DFT results

| Formula | Symmetry | experiment | Functional | Remark | Average volume per atom [Å³/atom] |
|---|---|---|---|---|---|
| stibnite Sb2S3 | Pnma | volume = 24.33 Å³/atom (225 K, diffraction) | HSE06+D3 | - | 25 |
| Fe4Ni | R-3m | - | MACE-MPA-0 (machine-learned potential) | - | 12 |
| Tl2MnGeCl6 | R-3 | - | PBEsol | not the ground state | 25 |
| ZrCuGe | Pnma | - | PET-OMat-S (machine-learned potential) | - | 16 |
| AgAuIn2O4 | P2/m | - | SevenNet-l3i5+D3(BJ) (machine-learned potential) | - | 15 |
| Hf3CSb | Cmcm | - | PBEsol | - | 18 |
| CoMg2In2 | P4/mmm | - | mBEEF | - | 23 |
| Sm3YRh4 | Im-3m | - | PET-OMat-S (machine-learned potential) | - | 21 |
| HgZnCd3STe4 | P1 | - | GAM | - | 35 |
| rock-salt PbTe | - | volume = 33.36 Å³/atom (120 K, diffraction) | LDA | - | 32 |
| BaRh2In | P63/mmc | - | r²SCAN | - | 26 |
| CuIn2Sb2 | P21/c | - | PET-OMAD-S (machine-learned potential) | - | 23 |
| TaNbCl6Br2 | C2 | - | rev-vdW-DF2 | - | 25 |
| TiHf5Zr3 | P-62m | - | r²SCAN | - | 22 |
| CrAl2 | I41/amd | - | PBEsol | - | 14 |
| Pd2Au5AgHg | Cm | - | PBEsol | - | 17 |
| Ba2Mg2BiSbH2 | P21/m | - | r²SCAN | - | 26 |
| Cu2ZnCl4 | I-42m | - | HSE06 | - | 23 |
| Nb2WSiGe | Pmc21 | - | MACE-MPA-0 (machine-learned potential) | - | 16 |
| ZrTiSn2Se8 | P2 | - | r2SCAN+D3(BJ) | - | 25 |
| Sn2HgS3 | I4/mmm | - | r²SCAN | - | 23 |
| In2AlGaSSe3 | Pm | - | PBEsol+D3(BJ) | - | 25 |
| HfNi2B2 | I4/mmm | - | r²SCAN | - | 10 |
| Cs2Tl3IBr4 | Cm | - | r²SCAN | - | 43 |